We ran PET-OMat-S (machine-learned potential) on NaIn₃ [Fm3̄m] and found that its B_0 is 33 GPa.

We ran r2SCAN+D3(BJ) on an ultrathin sheet of In₂TeSe [R3m] (1 layer) (remark: doubtful) and found that its VBM depth below vacuum is 5.58 eV.

When Cl substituting for N (next to 1 Ti and 5 Zr) in HfZr2Ti2N5 [I4/mmm] (20% Cl) is calculated with DFT-PBE, the cell parameter a is 3.122 Å, the length of lattice vector c is 26.89 Å, the avg. dopant–NN distance (6 neighbors) is 2.899 Å and the volume change per atom is 17.34 %.

We ran DFT-PBEsol on the (11-20) surface of CdZnO2 [R3m] (6.7 Å film) and found that its average nearest-neighbor distance ⟨d_NN⟩ is 1.960 Å, its height difference between the highest and lowest nuclei in the film is 5.478 Å and its shortest interatomic distance is 1.859 Å.

When an In_Al⁰ center (site 2 of 3) in InGa₂Al₃N₆ [P3m1] (36-atom cell) is calculated with HSE06@PBE, the calculated maximum gap around the Fermi energy is 2.138 eV and the calculated gap between the highest occupied and lowest unoccupied levels is 2.138 eV.

We ran PET-MAD-S 1.6 (machine-learned potential) on LaNi₂Ge₂ [I4/mmm] and found that its mean atomic volume is 17.1 Å³ per atom.

When a Si_Al center in B2 IrAl (1 in 16) is calculated with DFT (r2SCAN), the cell parameter a is 2.993 Å, the avg. dopant–NN distance (8 neighbors) is 2.551 Å and the volume change per atom is -0.173 %.

We ran PET-MAD-S 1.6 (machine-learned potential) on a (101̄0)-oriented B4 zinc oxide surface (11.4 Å film) and found that its surface energy is 1.10 J/m².

We ran DFT-PBE on rock salt potassium iodide and found that its E_form is -1.59 eV atom⁻¹. Experimentally, it has a formation enthalpy of -327.9 kJ/mol (298 K).

When Zr₂Si₃Ge₅ [I4̄m2] is calculated with DFT-PBEsol, the E_form is 0.28 eV atom⁻¹.

When the (11-20) surface of IrPtAu2 [P-6m2] (4.1 Å film) is calculated with DFT (r2SCAN) (remark: doubtful), the electronic DOS in a window of about ±0.2 eV centered on the Fermi energy is 1.084 states/eV per atom.

We ran DFT-PBE on Ni2GeSi [P21] and found that its shortest interatomic distance is 2.347 Å.

We ran PBE0@PBE on an ultrathin sheet of Bi₃SbS₆ (remark: doubtful) and found that its VBM depth below vacuum is 6.21 eV.

We ran MACE-MPA-0 (machine-learned potential) on NiCuAl₂ [P4/mmm] and found that its mean atomic volume is 12.5 Å³ per atom.

We ran PET-OMAD-S+D3(BJ) (machine-learned potential) on AgAlSSe [Cc] and found that its mean atomic volume is 21.5 Å³ per atom.

We ran CHGNet 0.3.0+D3(BJ) (machine-learned potential) on a (100)-oriented YSc₂InN₄ surface [I4̄m2] (4.6 Å film) and found that its surface energy is 0.86 J/m².

When a (010)-oriented HZO surface [P2₁/c] (7.3 Å film) is calculated with HSE06@PBE, the calculated minimum direct band gap is 5.686 eV.

When an In_Sn center (next to 4 Sn) in Sn₂SiGe₃ [P3m1] (1 in 12) is calculated with HSE03 (remark: doubtful), the total spin magnetic moment of the cell is 0.492 μB and the largest atomic spin magnetic moment is 0.025 μB.

When the (11-20) surface of MgZnO2 [P3m1] (8.2 Å film) is calculated with HSE06@PBE, the calculated minimum direct band gap is 3.790 eV. In experiments on MgZnO2 (alloy, P63mc), the band gap is 4.5 eV (film).

When a (110)-oriented Fe₂CoPd surface [P4/mmm] (3.8 Å film) is calculated with DFT-PBEsol, the average nearest-neighbor distance ⟨d_NN⟩ is 2.374 Å, the height difference between the highest and lowest nuclei in the film is 1.909 Å and the shortest interatomic distance is 2.298 Å.

When an Al_Ga⁰ center (site 2 of 2) in Ga₃AlP₄ [Pmm2] (32-atom cell, from the pure elements) is calculated with DFT-PBE (remark: doubtful: it includes the strain energy of another functional's geometry), the energy of formation is -0.45 eV.

We ran DFT-PBEsol on K₄Na₄SiGe₃As₈ [C2] (remark: doubtful) and found that its electron band mass is 0.14 m₀.

We ran DFT-PBE on AuCrS2 [R-3m] and found that its mean atomic volume is 19.4 Å³ per atom. In the lab, AuCrS2 (R3m) shows a volume of 18.78 Å³/atom (diffraction).

When a V_Cu⁰ center in Mg₃Cu₂As₂Te [P4/mmm] (32-atom cell) is calculated with DFT-PBE, the electronic DOS in a window of about ±0.4 eV centered on the Fermi energy is 0.313 states/eV per atom.

We ran optB88-vdW on Cl substituting for C in Hf2TiCN2 [P3m1] (1 in 4) and found that its electronic DOS in a window of about ±0.4 eV centered on the Fermi energy is 0.340 states/eV per atom.

We ran DFT-PBEsol on an Al_Mo⁰ center in cesium aluminum molybdate [P3̄m1] (36-atom cell) and found that its total spin magnetic moment of the cell is 3 μB and its largest atomic spin magnetic moment is 0.795 μB.

When a V_Ga⁰ center in HfAgGa₂ [P4/mmm] (32-atom cell) is calculated with r2SCAN+rVV10, the electronic DOS in a window of about ±0.4 eV centered on the Fermi energy is 0.387 states/eV per atom.

When an Al_In⁰ center in InGa₂AlO₆ [R3] (40-atom cell, from the pure elements) is calculated with MACE-MPA-0 (machine-learned potential), the energy of formation is -3.21 eV.

When the (001) surface of Fe3Ni2 [C2/m] (5.5 Å film) is calculated with DFT-PBE, the surface energy is 2.30 J/m².

We ran DFT-PBE on a V_N⁰ center in GaScN₂ [P4̄m2] (32-atom cell) (remark: doubtful: the moment doesn't fit the electron count, so bands are partly filled on this k-mesh) and found that its calculated maximum gap around the Fermi energy is 0.962 eV and its calculated gap between the highest occupied and lowest unoccupied levels is 0.000 eV.

When a V_O⁰ center (next to 1 Sn) in Ba₃ZrSnO₇ [I4mm] (24-atom cell, from the pure elements) is calculated with SevenNet-0 (machine-learned potential), the energy of formation is 4.51 eV.

When a (010)-oriented IrCu₅Al₄ surface [C2/m] (8.0 Å film) is calculated with DFT (r2SCAN) (remark: doubtful: it includes the strain energy of another functional's geometry), the surface energy is 1.49 J/m².